Computed values

At the PBEsol+D3 level, Zn4S3Te (space group No. 156) shows a volume per atom of 20.6 Å^3/atom. At the GGA-PBEsol level, Mg3ZnSe4 (space group P3m1) shows a volume per atom of 25.2 Å^3/atom. According to GGA-PBE, Ga2ZnO4 (space group No. 160) has a volume per atom of 11.1 Å^3/atom. According to optB88-vdW, indium (In) (space group No. 166) has a volume per atom of 28.5 Å^3/atom. Experimentally, In (I4/mmm) has a volume of 26.14 Å³/atom (diffraction). According to PET-OMat-S (machine-learned potential), TaIr (space group No. 123) has a volume per atom of 16.1 Å^3/atom. When TaIr (Pmma) is measured, the volume is 15.47 Å³/atom (diffraction). At the r2SCAN+rVV10 level, ScNbSn2F6 (space group Amm2) shows a volume per atom of 15.8 Å^3/atom. According to GFN1-xTB (tight binding), TaWMo2S8 (space group No. 25) (uniaxially strained by +1.6% along [001]) has a volume per atom of 17.3 Å^3/atom. At the GGA-PBE level, BaPbO3 (space group Imma) (-1% uniaxial strain along [100]) shows a volume per atom of 16.3 Å^3/atom. Experimentally, unstrained BaPbO3 (Imma) has a volume of 15.44 Å³/atom (diffraction). According to SCAN, InAlO3 (space group No. 8) has a volume per atom of 11.0 Å^3/atom. According to PBE+D3(BJ), AlCu2InO4 (space group P-3m1) (-2.4% biaxial strain in the (0001) plane) has a volume per atom of 11.6 Å^3/atom. According to GGA-PBE, LiNiGa2 (space group No. 225) has a volume per atom of 13.1 Å^3/atom. According to rigid-ion Morse (force field), GeSiO4 (space group No. 65) (uniaxially strained by -0.8% along [100]) has a volume per atom of 8.8 Å^3/atom. At the GGA-PBE level, Zn3SiO5 (space group P4/nmm) shows a volume per atom of 11.0 Å^3/atom. According to GGA-PBE, Ge7Si (space group No. 156) has a volume per atom of 23.4 Å^3/atom. At the GGA-PBE level, spinel MgY2Se4 shows a volume per atom of 28.4 Å^3/atom. According to MACE-MPA-0 (machine-learned potential), Hf2ZrTiO8 (space group No. 121) has a volume per atom of 11.2 Å^3/atom.